DFT results

formula & space group & system & method & result & measured \\
\hline
TaGa & P21/m & - & optB88-vdW & electronic DOS in a window of about ±0.4 eV centered on the Fermi energy 0.270 states/eV per atom & - \\
trigonal ordered Hf0.25Ti0.75S0.75Se1.25 & P3m1, No. 156 & - & HLE17 & electronic DOS in a window of about ±0.4 eV centered on the Fermi energy 0.331 states/eV per atom & - \\
orthorhombic ScZr & Pmma, No. 51 & 1 + 1 superlattice & TM & electronic DOS in a window of about ±0.4 eV centered on the Fermi energy 1.339 states/eV per atom & - \\
trigonal S6Sn3Te2Ti & P3m1, No. 156 & -3% uniaxial strain along [11-20] & r²SCAN+D3(BJ) & electronic DOS in a window of about ±0.4 eV centered on the Fermi energy 0.261 states/eV per atom; E(ε) − E(0) 7.216 meV per atom; uniaxial stress (+ tensile, − compressive) -3.167 GPa & - \\
orthorhombic Ru3Ta2 & Fmmm, No. 69 & - & SCAN+rVV10 & electronic DOS in a window of about ±0.4 eV centered on the Fermi energy 0.587 states/eV per atom & - \\
La3YLu2Sb3Bi3 & Cm & - & r2SCAN meta-GGA & electronic DOS in a window of about ±0.4 eV centered on the Fermi energy 0.126 states/eV per atom; highest Γ-point phonon frequency of the simulation cell 153.5 1/cm; mixing enthalpy with respect to R3m LaYSbBi and R3m LaLuSbBi 1.146 meV per atom & - \\
monoclinic NbO2 & Cm, No. 8 & - & DFT-LDA & electronic DOS in a window of about ±0.4 eV centered on the Fermi energy 0.464 states/eV per atom & - \\
orthorhombic FeIn & Cmmm, No. 65 & - & optB88-vdW & electronic DOS in a window of about ±0.4 eV centered on the Fermi energy 0.796 states/eV per atom; spin polarisation near the Fermi level -44.14 %; largest on-site spin moment 2.094 μ_B & - \\
pyrochlore Lu2O7V2 & - & at 3 GPa & r2SCAN meta-GGA & electronic DOS in a window of about ±0.4 eV centered on the Fermi energy 0.222 states/eV per atom; spin polarisation near the Fermi level 99.97 %; largest on-site spin moment 0.884 μ_B & Lu2O7V2 (Fd-3m) at ambient pressure: ordered moment = 0.97 μB (powder, for V, 5 K, SQUID saturation moment per V) \\
monoclinic GdOSn & C2/m, No. 12 & - & r2SCAN meta-GGA & electronic DOS in a window of about ±0.4 eV centered on the Fermi energy 0.337 states/eV per atom; Hill shear modulus 43.43 GPa; aggregate Young's modulus Y (VRH) 110.4 GPa; highest Γ-point phonon frequency of the simulation cell 437.8 1/cm; largest on-site spin moment 6.905 μ_B; νH 0.271 & - \\
rhombohedral MgN2Nb & R-3m, No. 166 & - & HSE06 hybrid DFT & electronic DOS in a window of about ±0.4 eV centered on the Fermi energy 0.264 states/eV per atom & - \\
orthorhombic C6NbSi4Ti & Pmm2, No. 25 & - & HSE06 hybrid DFT & electronic DOS in a window of about ±0.4 eV centered on the Fermi energy 0.146 states/eV per atom & - \\